When Fe₂Ge₃Si [Fmm2, orthorhombic] (+1.5% shear strain between [001] and [010]) is calculated with GGA-PBEsol, the total magnetic moment per atom is 0.00 μB/atom.
When Zn₂V₃FeO₈ [C2/m, monoclinic] is calculated with PBE+U, the total magnetic moment per atom is 0.21 μB/atom.
When TaNbV₂O₈ [P1̄, triclinic] (spins ferromagnetic) is calculated with r²SCAN, the total magnetic moment per atom is 0.33 μB/atom.
We ran r²SCAN on AgFe₂F₇ [C2/c, monoclinic] and found that its total magnetic moment per atom is 0.00 μB/atom.
When Sc₃FeBC₃ [Cm, monoclinic] is calculated with LDA, the total magnetic moment per atom is 0.12 μB/atom.
We ran r²SCAN on TiNbCoAl₃ [Amm2, orthorhombic] and found that its total magnetic moment per atom is 0.27 μB/atom.
We ran optB88-vdW on Mn2ZnS3 [C2/c] (remark: not the ground state) and found that its total magnetic moment per atom is 1.45 μB/atom.
We ran GGA-PBE on MnPtAgPb [F4̄3m, cubic] and found that its total magnetic moment per atom is 1.09 μB/atom.
When MnPtAs [F4̄3m, cubic] is calculated with GGA-PBEsol, the total magnetic moment per atom is 1.33 μB/atom.
When Mn2PdSSe2 [P3m1] is calculated with LDA, the total magnetic moment per atom is 1.30 μB/atom.
When CoNi3O4 [P2/m] is calculated with PBE+U, the total magnetic moment per atom is 0.12 μB/atom.
We ran r²SCAN on Sr4Co6SO16 [Fmm2] and found that its total magnetic moment per atom is 0.00 μB/atom.
When Co₂PdPtCu₄ [P4mm, tetragonal] is calculated with LAK, the total magnetic moment per atom is 0.54 μB/atom.
We ran GGA-PBEsol on Sb₂RuFeO₆ [Pmm2, orthorhombic] (remark: doubtful) and found that its total magnetic moment per atom is 0.33 μB/atom.
We ran AM05 on MnFe₄Ni₁₁ [Cm, monoclinic] (+2.4% biaxial strain in the (010) plane) and found that its total magnetic moment per atom is 1.32 μB/atom.
When AlTa3Co8 [P3m1] is calculated with LDA (remark: doubtful), the total magnetic moment per atom is 0.04 μB/atom.
When L10 iron platinum (+0.5% biaxial strain in the (001) plane) is calculated with GGA-PBEsol, the total magnetic moment per atom is 1.61 μB/atom. When unstrained FePt (P4/mmm) is measured, the net moment is 1.7 μB/atom.
When LiMn₂Te₄ [Fd3̄m, cubic] is calculated with HSE, the total magnetic moment per atom is 1.00 μB/atom.
We ran GGA-PBE on T′-La438 (-1% biaxial strain in the (100) plane) (remark: doubtful) and found that its total magnetic moment per atom is 0.12 μB/atom.
We ran GGA-PBE on NiPd [P3̄m1, trigonal] (-2.25% uniaxial strain along [1-100]) and found that its total magnetic moment per atom is 0.51 μB/atom.
When FePt₂Ni [P6̄m2, hexagonal] is calculated with GGA-PBEsol, the total magnetic moment per atom is 1.03 μB/atom.
When KFeTi₂O₆ [P4/mmm, tetragonal] is calculated with r²SCAN, the total magnetic moment per atom is 0.50 μB/atom.
When SrFe2Al2O7 [C2/c] is calculated with r²SCAN, the total magnetic moment per atom is 0.00 μB/atom.
When CoNi₃W₈ [Pm3̄m, cubic] is calculated with AM05, the total magnetic moment per atom is 0.18 μB/atom.